DFT results

AlAsO4 (space group P3121) was studied in HSE06@PBE, where its computed band gap equals 5.82 eV.
RuCo (space group C2/m) was studied in PBE, where its density of states within about 0.2 eV of the Fermi level equals 1.286 states/eV per atom, its mean Fermi velocity equals 3.093 10⁵ m/s, its spin polarisation near the Fermi level equals 8.15 % and its largest spin moment on one atom equals 1.023 μB.
Within RPBE, CoCuAl2 (space group Cmme) (+3% biaxial (001) strain at constant perpendicular cell length) is found to have a density of states within about 0.2 eV of the Fermi level of 0.138 states/eV per atom.
Within r2SCAN, a 2D form of ZrPtS2Se2 (strained -0.75% along both in-plane axes) (remark: doubtful) is found to have an ionization energy of 5.68 eV.
CuAg (space group Pm-3m) was studied in optB88-vdW, where its volume equals 15.0 Å³/atom.
Within rev-vdW-DF2, WMoO4 (space group P-6m2) is found to have a lowest optical phonon at the zone centre (negative if imaginary) of 23.82 cm⁻¹.
Within PBE+SOC, CsCdI2Br (space group Fmmm) is found to have a volume of 40.7 Å³/atom.
CrMnP2S6 (space group C2) was studied in vdW-DF, where its net magnetic moment equals 0.80 μB/atom.
Within PBE, Ge5SiN8 (space group R-3m) (-1.5% biaxial strain in the (0001) plane) is found to have a lattice constant a of 5.729 Å, a lattice constant c of 14.29 Å, a density of 6.171 g/cm³, a mean distance to the nearest neighbour of 1.908 Å, a shortest distance from N to its first shell of neighbours of 1.889 Å and a longest distance from N to its first shell of neighbours of 1.996 Å.
NbAg (space group Cmmm) was studied in r²SCAN+rVV10, where its density of states within about 0.2 eV of the Fermi level equals 0.717 states/eV per atom and its mean Fermi velocity equals 5.659 10⁵ m/s.
Ni3Ag3Sn2 (space group P4mm) (sheared by +4.5% between the [110] and [001] axes) was studied in PBEsol, where its mean distance to the nearest neighbour equals 2.623 Å, its shortest distance from Sn to its first shell of neighbours equals 2.534 Å and its longest distance from Sn to its first shell of neighbours equals 3.194 Å.
Within PBEsol, delta-MoN (space group P63mc) (biaxially strained by -1% in the (0001) plane) is found to have a density of states within about 0.4 eV of the Fermi level of 0.410 states/eV per atom, an energy relative to the unstrained cell of 4.070 meV/atom and a mean in-plane stress, positive in tension of -6.693 GPa.
Within r2SCAN, YFeO3 (space group P63/mmc) (treated as non-magnetic) is found to have a volume of 11.8 Å³/atom. When YFeO3 (Pnma) is measured, the volume is 11.19 Å³/atom (diffraction).
MnSSe (space group P2/m) was studied in LDA (VWN), where its computed band gap equals 0.00 eV.
SrPbZrTiO6 (space group P4mm) (+1.5% uniaxial deformation along [001]) was studied in PBEsol, where its mean transverse strain equals -0.408 %.
Within PBE, KNiO2 (space group I-42d) is found to have a net magnetic moment of 0.00 μB/atom.